[PET-OMAD-S (machine-learned potential)] LiScSe₂ (space group R3̄m): shear modulus (Hill average) = 29.72 GPa, Young's modulus (Hill average) = 73.53 GPa, elastic constant C11 = 105.5 GPa, elastic constant C12 = 28.15 GPa, elastic constant C13 = 23.35 GPa, elastic constant C33 = 68.78 GPa
[HISS] AlSb (space group P42/mnm): volume = 30.5 Å³ per atom [experiment: AlSb (F-43m): volume = 28.86 Å³/atom (diffraction)]
[MACE-MPA-0 (machine-learned potential)] ZnCN₂ (space group I4̄2d), under an applied pressure of 2 GPa (remark: without LO-TO splitting): top optical phonon = 2125 cm⁻¹
[AM05] Sr₂Mg₂Ag₄AlIn₃ (space group Cm) (remark: doubtful: it includes the strain energy of another functional's geometry): energy of formation = -0.26 eV per atom
[optB88-vdW] CaIn2Se4 (space group I422): energy of formation = -0.95 eV per atom
[r²SCAN] MgCd₄S₂Se₃ (space group Imm2), biaxially strained by -1.5% in the (001) plane: longest distance from Cd to its first shell of neighbours = 2.639 Å, strain normal to the (001) plane = 2.169 %
[r²SCAN] Cd₂Zn₃S₄Se (space group I4̄m2): hole mass (harmonic mean over directions) = 0.402 m_e
[BLYP] Ni₂CuAl (space group I4̄m2): density of states within about 0.2 eV of the Fermi level = 0.563 states/eV per atom, mean Fermi velocity = 4.565 10⁵ m/s
[r²SCAN] Ca₂MgPd₂ (space group Immm) (remark: without LO-TO splitting): top optical phonon = 278 cm⁻¹
[PET-OMat-S (machine-learned potential)] TiNi₂Al₉ (space group P1̄): volume = 14.8 Å³ per atom
[evGW0@r2SCAN] SrTiN₂ (space group P4/nmm): computed band gap = 2.28 eV [experiment: band gap = 1.63 eV (polycrystal, optical absorption edge)]
[PBEsol] YZn₂Ge (space group Amm2): lowest optical phonon at the zone centre (negative if imaginary) = 60.32 cm⁻¹
[r²SCAN] Y₂AsN (space group P4/mmm): lowest optical phonon at the zone centre (negative if imaginary) = -187.6 cm⁻¹
[r2SCAN+rVV10] FeB-type MnB (space group Pnma), biaxially strained by +1% in the (100) plane: density of states within about 0.2 eV of the Fermi level = 0.212 states/eV per atom, spin polarisation near the Fermi level = -20.81 %, largest spin moment on one atom = 2.231 μB
[HSE06] Sr₃Sc₄O₉ (space group R3̄) (remark: without LO-TO splitting): top optical phonon = 759 cm⁻¹
[vdW-DF3-opt1] ScTiAl₆ (space group P4/mmm): density of states within about 0.2 eV of the Fermi level = 0.369 states/eV per atom